Compound  Symmetry  Case  Theory  Remark  Result  measured
rock-salt columbium carbide  Fm-3m  -  CHGNet 0.3.0 (machine-learned potential)  -  mean atomic volume 11.4 Å³/atom  volume 11.16 Å³/atom (diffraction)
indium(II) sulfide  -  nanosheet, +1.5% uniaxial strain in its plane, at right angles to a shortest lattice vector  TPSS  -  electron effective mass 0.25 mₑ  -
alpha-mercury(II) sulfide  -  -2.25% biaxial strain in the (10-10) plane  HSE06@PBE  -  theoretical band gap 1.80 eV  unstrained HgS (red HgS, P3121): band gap 2.1 eV
zinc cadmium telluride (ZnCdTe2)  P-4m2  +3.6% biaxial strain in the (001) plane  r2SCAN meta-GGA  -  energy difference ΔE with respect to the unstrained lattice 12.20 meV/atom; mean in-plane stress (negative in compression) 1.693 GPa  -
InB3Sb4  P-43m  -  PET-MAD-S 1.6 (machine-learned potential)  -  heat of formation 0.44 eV/atom  -
ruthenium tungsten vanadium oxide (Ru2WVO8)  Cmmm  -  WC  -  mean density of states in a window of roughly ±0.4 eV centred on E_F 0.587 states/eV per atom  -
high-temperature clinoenstatite (MgSiO3)  C2/c  +3% biaxial strain in the (001) plane  PBE0  -  theoretical band gap 7.21 eV  unstrained MgSiO3 (enstatite, Pbca): band gap 8.8 eV (300 K, normal-incidence specular reflectance)
hafnium titanium vanadium nitride (HfTiVN3)  P3m1  -  SevenNet-l3i5 (machine-learned potential)  -  mean atomic volume 9.9 Å³/atom  -
Co-Fe-Ni compound CoFeNi2  P4mm  -  MACE-MPA-0 (machine-learned potential)  -  lowest optical phonon frequency at Γ (imaginary shown as negative) 122.8 cm-1  -
W-Ag compound W3Ag  P2/m  -  EAM (force field)  -  Voigt–Reuss–Hill shear modulus 108.2 GPa; E_Hill 283.4 GPa; Poisson's ratio (Hill) 0.310; polycrystalline P-wave velocity 4.899 km s⁻¹; transverse sound velocity v_t of the polycrystalline aggregate 2.571 km s⁻¹; Debye temperature from elastic constants 334.7 K  -
BST 50/50  Pm  -  DFT (PBEsol)  -  minimum first-shell distance around Sr 2.669 Å; longest Sr bond length in the first coordination shell 2.850 Å  -
BiSbPI  P3m1  -  PBE+D3(BJ)  -  mean atomic volume 28.9 Å³/atom  -
Sn2CSiO8  Cmmm  -  SevenNet-0 (machine-learned potential)  -  Voigt–Reuss–Hill shear modulus 35.79 GPa; E_Hill 94.75 GPa  -
Si2As2O  Cmc21  -  SevenNet-l3i5 (machine-learned potential)  without LO-TO splitting  maximum zone-center phonon frequency (no LO-TO splitting) 787 cm-1  -
NiBi2S2Te2  -  nanosheet  DFT (PBE)  doubtful  IP 4.59 eV  -
GeSi3C3Sn  C2  +4.5% biaxial strain in the (001) plane  SCAN  -  mean atomic volume 14.7 Å³/atom  -